formula & symmetry & case & method & result & observed \\
\hline
chalcopyrite silver indium selenide & - & uniaxial strain ∥ [110]: -3% & HSE03 & calculated smallest valence-to-conduction band gap at the same k-point 0.824 eV & unstrained AgInSe2 (chalcopyrite, I-42d): band gap = 1.24 eV \\
mercurous fluoride (HgF) & No. 139 & at 8 gigapascals & r²SCAN+D4 & calculated smallest valence-to-conduction band gap at the same k-point 2.711 eV & - \\
As₄GeSTe₆ & No. 164 & - & LDA & calculated smallest valence-to-conduction band gap at the same k-point 0.327 eV & - \\
magnesium cadmium zinc sulfide (MgCd₄ZnS₆) & No. 156 & - & N12-SX & calculated smallest valence-to-conduction band gap at the same k-point 2.640 eV & - \\
CsK2BiF6 & R3 & on the lattice of CsRb2BiF6 & PBEsol & calculated smallest valence-to-conduction band gap at the same k-point 4.855 eV & - \\
β-cristobalite silica & No. 122 & - & HSE06 & calculated smallest valence-to-conduction band gap at the same k-point 7.590 eV & SiO2 (P42/mnm): optical gap = 8.75 eV (single crystal, 290 K, optical absorption threshold) \\
barium strontium fluoride (Ba₂SrF₆) & No. 71 & - & HSE06 & calculated smallest valence-to-conduction band gap at the same k-point 8.773 eV & - \\
barium calcium tin sulfide (Ba₃Ca₂SnS₆) & No. 5 & lattice fixed to that of Ba₃Pb₂SnS₆ & HSE06 & calculated smallest valence-to-conduction band gap at the same k-point 3.019 eV & - \\
AuClCs₃I₂K & No. 6 & - & PBEsol & calculated smallest valence-to-conduction band gap at the same k-point 3.365 eV & - \\
niobium cobalt silicide (NbCoSi) & No. 216 & uniaxial strain ∥ [111]: +4.5% & r2SCAN & calculated smallest valence-to-conduction band gap at the same k-point 1.249 eV & - \\
La3YB4S12 & Pm & - & optB88-vdW & calculated smallest valence-to-conduction band gap at the same k-point 1.811 eV & - \\
Ca₄ClIN₂ & No. 187 & - & TPSSh & calculated smallest valence-to-conduction band gap at the same k-point 3.294 eV & - \\
Ga4SnSb2Te & I-42m & - & r²SCAN0 & calculated smallest valence-to-conduction band gap at the same k-point 1.439 eV & - \\
tin diselenide (SnSe₂) & No. 115 & - & HSEsol & calculated smallest valence-to-conduction band gap at the same k-point 1.036 eV & SnSe2 (CdI2 type (C6), P-3m1): smallest direct gap = 1.62 eV (direct transition, optical absorption) \\
As₆In₈PSb & No. 160 & - & PBEsol0 & calculated smallest valence-to-conduction band gap at the same k-point 0.170 eV & - \\
Br₃FHRb₅ & No. 8 & - & WC & calculated smallest valence-to-conduction band gap at the same k-point 3.432 eV & - \\
BGaP₂ & No. 160 & - & HSE06 & calculated smallest valence-to-conduction band gap at the same k-point 2.091 eV & - \\
KInF2Cl2 & P4/mmm & - & RS-DDH & calculated smallest valence-to-conduction band gap at the same k-point 6.929 eV; median optical transition energy 13.84 eV & - \\
neon (Ne) & No. 223 & - & RS-DDH & calculated smallest valence-to-conduction band gap at the same k-point 20.87 eV & Ne (solid, Fm-3m): band gap = 21.58 eV \\
Al₃AsP₂ & No. 44 & at 2 gigapascals & LDA & calculated smallest valence-to-conduction band gap at the same k-point 1.444 eV & - \\
chalcopyrite-type CuN₂P & - & - & LDA & calculated smallest valence-to-conduction band gap at the same k-point 2.103 eV & - \\
barium lanthanum bismuth oxide (Ba₂LaBiO₆) & No. 12 & uniaxial strain ∥ [010]: -1.5% & r²SCAN+D4 & calculated smallest valence-to-conduction band gap at the same k-point 2.849 eV & unstrained Ba2LaBiO6 (monoclinic double perovskite, C2/m): optical gap = 1.77 eV (powder, diffuse reflectance) \\
indium aluminum nitride (InAl₃N₄) & No. 156 & ε_biax = +2.4% in the (0001) plane, all other strains zero & PBEsol & calculated smallest valence-to-conduction band gap at the same k-point 1.417 eV & - \\
CaCuN & P42/mmc & - & sX-LDA & calculated smallest valence-to-conduction band gap at the same k-point 1.743 eV & - \\
cadmium mercury zinc sulfide (Cd₃HgZn₃S₇) & No. 160 & - & SCAN+rVV10 & calculated smallest valence-to-conduction band gap at the same k-point 0.946 eV & - \\
strontium carbonate (SrCO₃) & No. 160 & - & optB88-vdW & calculated smallest valence-to-conduction band gap at the same k-point 4.687 eV & - \\
lithium lanthanum gallium oxide (Li₂LaGaO₄) & No. 121 & - & HSE06 & calculated smallest valence-to-conduction band gap at the same k-point 6.090 eV; hole effective mass (harmonic mean over directions) 1.688 m_e & - \\
TlAlS2 & I-4m2 & - & HSE06 & calculated smallest valence-to-conduction band gap at the same k-point 2.961 eV & - \\
AsRhSe & No. 29 & lattice fixed to that of RhAsS & HSE06 & calculated smallest valence-to-conduction band gap at the same k-point 2.202 eV & - \\
ClO₂Rb & No. 63 & - & PBE0 & calculated smallest valence-to-conduction band gap at the same k-point 5.514 eV & - \\
calcium zirconium selenide (Ca₆ZrSe₈) & No. 225 & - & PBEsol & calculated smallest valence-to-conduction band gap at the same k-point 1.535 eV & - \\
LiHfPtIn intermetallic & No. 216 & lattice fixed to that of LiHfPtAl & HSE06 & calculated smallest valence-to-conduction band gap at the same k-point 2.601 eV & - \\